DFT results

[r2SCAN+D3] B3 BeTe: ε(0) = 8.1
[RPBE] trigonal Ba₃Bi₂TeO₉ (P3̄c1): length of lattice vector a = 6.314 angstrom, c = 15.273 angstrom; vs experiment: a = 6.183, c = 14.864 Å (diffraction)